Simulation summary

According to r²SCAN, Au₂PdCuIn₂ (#115) has an electronic density of states near the Fermi level (within about 0.2 eV) of 0.333 states/eV per atom.
According to HSE06, Zr₂InN (#166) has an electronic density of states near the Fermi level (within about 0.2 eV) of 0.337 states/eV per atom and an average Fermi velocity of 4.814 10⁵ m/s.
According to HSE06, Ni3AuSn2 (P6/mmm) (on the lattice of Ni3InSn2) has an electronic density of states near the Fermi level (within about 0.2 eV) of 0.375 states/eV per atom, a DOS spin polarization near EF of -0.65 % and a highest spin magnetic moment among all atomic sites of 0.086 μ_B.
According to optB86b-vdW, AlMo₄ (#87) has an electronic density of states near the Fermi level (within about 0.2 eV) of 0.571 states/eV per atom.
At the rVV10 level, ReWSe₃Te (#156) shows an electronic density of states near the Fermi level (within about 0.2 eV) of 0.496 states/eV per atom, a G_Hill of 26.69 GPa, a Young's modulus E in the Hill approximation of 66.96 GPa, a c11 of 126.1 GPa, a c12 of 21.46 GPa and a c13 of 22.55 GPa.
At the GGA-PBEsol level, Ta₃MoAl₂C₂ (#156) shows an electronic density of states near the Fermi level (within about 0.2 eV) of 0.348 states/eV per atom, a G_Hill of 129.4 GPa, a Young's modulus E in the Hill approximation of 320.1 GPa, a c11 of 356.2 GPa, a c12 of 106.3 GPa and a c13 of 143.2 GPa.
According to OFR2, CaCuAl (#189) has an electronic density of states near the Fermi level (within about 0.2 eV) of 0.547 states/eV per atom.
At the HSE06 level, CoGa₂ (#123) (-1% (110) biaxial strain) shows an electronic density of states near the Fermi level (within about 0.2 eV) of 0.398 states/eV per atom and an average Fermi velocity of 7.008 10⁵ m/s.
At the r²SCAN+D3(BJ) level, SbO₂At (#63) shows an electronic density of states near the Fermi level (within about 0.2 eV) of 0.307 states/eV per atom.
According to LDA (VWN), Y3ScPt4 (P4/mmm) (remark: doubtful) has an electronic density of states near the Fermi level (within about 0.2 eV) of 0.521 states/eV per atom.
As measured, Cu (Fm-3m) has a plasma energy of 8.8 eV (Drude fit to optical data). According to GGA-PBEsol, copper (#225) has an electronic density of states near the Fermi level (within about 0.2 eV) of 0.299 states/eV per atom, an average Fermi velocity of 10.85 10⁵ m/s, a polarization-averaged intraband plasma energy of 9.082 eV and an orientation-averaged ρλ product of 6.507 10⁻¹⁶ Ω m².
According to HSE06, PdCu₂ (#12) has an electronic density of states near the Fermi level (within about 0.2 eV) of 0.210 states/eV per atom.
At the optB88-vdW level, SrPtGa₂Si (#107) (lattice parameters set to SrPtAl₂Si values) shows an electronic density of states near the Fermi level (within about 0.2 eV) of 0.389 states/eV per atom.
At the HSE06 level, Ta₂NbWS₆ (#146) shows an electronic density of states near the Fermi level (within about 0.2 eV) of 0.469 states/eV per atom.
According to GGA-PBEsol, Pt₂Ag₂Zn (#139) has an electronic density of states near the Fermi level (within about 0.2 eV) of 0.297 states/eV per atom, a G_Hill of 55.72 GPa, a Young's modulus E in the Hill approximation of 151.1 GPa, a c11 of 273.4 GPa, a c12 of 101.0 GPa and a c13 of 155.1 GPa.
At the HSE06 level, AgCuZnAl (#99) shows an electronic density of states near the Fermi level (within about 0.2 eV) of 0.167 states/eV per atom and an average Fermi velocity of 12.64 10⁵ m/s.
At the r²SCAN level, CaNiGe (P4/nmm) shows an electronic density of states near the Fermi level (within about 0.2 eV) of 0.690 states/eV per atom, a polarization-averaged intraband plasma energy of 4.227 eV, a bare in-plane plasma frequency ωp,ab of 4.790 eV, a c-axis unscreened plasma energy of 2.777 eV, an orientation-averaged ρλ product of 12.04 10⁻¹⁶ Ω m² and a basal-plane ρλ of 9.332 10⁻¹⁶ Ω m².
According to LDA, TiGaSi (Cmcm) (at 6 GPa) has an electronic density of states near the Fermi level (within about 0.2 eV) of 0.483 states/eV per atom.
According to LDA, Ba₃Y (#25) has an electronic density of states near the Fermi level (within about 0.2 eV) of 1.595 states/eV per atom.
At the rVV10 level, HfPt₂SSe₅ (#156) shows an electronic density of states near the Fermi level (within about 0.2 eV) of 0.077 states/eV per atom, a G_Hill of 27.36 GPa, a Young's modulus E in the Hill approximation of 68.01 GPa, a c11 of 139.0 GPa, a c12 of 39.16 GPa and a c13 of 22.83 GPa.
At the r²SCAN level, BaPtSn₃ (#107) shows an electronic density of states near the Fermi level (within about 0.2 eV) of 0.322 states/eV per atom.
At the GGA-PBEsol level, LaV₂Si₂C (#123) shows an electronic density of states near the Fermi level (within about 0.2 eV) of 0.605 states/eV per atom, a G_Hill of 115.3 GPa, a Young's modulus E in the Hill approximation of 279.0 GPa, a c11 of 344.8 GPa, a c12 of 84.86 GPa and a c13 of 81.51 GPa.
At the GGA-PBEsol level, ZrNbMo (#156) shows an electronic density of states near the Fermi level (within about 0.2 eV) of 1.154 states/eV per atom, an average Fermi velocity of 3.941 10⁵ m/s, a G_Hill of 32.77 GPa, a Young's modulus E in the Hill approximation of 92.12 GPa, a c11 of 205.5 GPa and a c12 of 163.5 GPa.
According to GGA-PBEsol, BaRh₂B₂ (#139) has an electronic density of states near the Fermi level (within about 0.2 eV) of 0.255 states/eV per atom, a polarization-averaged intraband plasma energy of 3.147 eV, a bare in-plane plasma frequency ωp,ab of 3.423 eV, a c-axis unscreened plasma energy of 2.503 eV, an orientation-averaged ρλ product of 27.58 10⁻¹⁶ Ω m² and a basal-plane ρλ of 23.62 10⁻¹⁶ Ω m².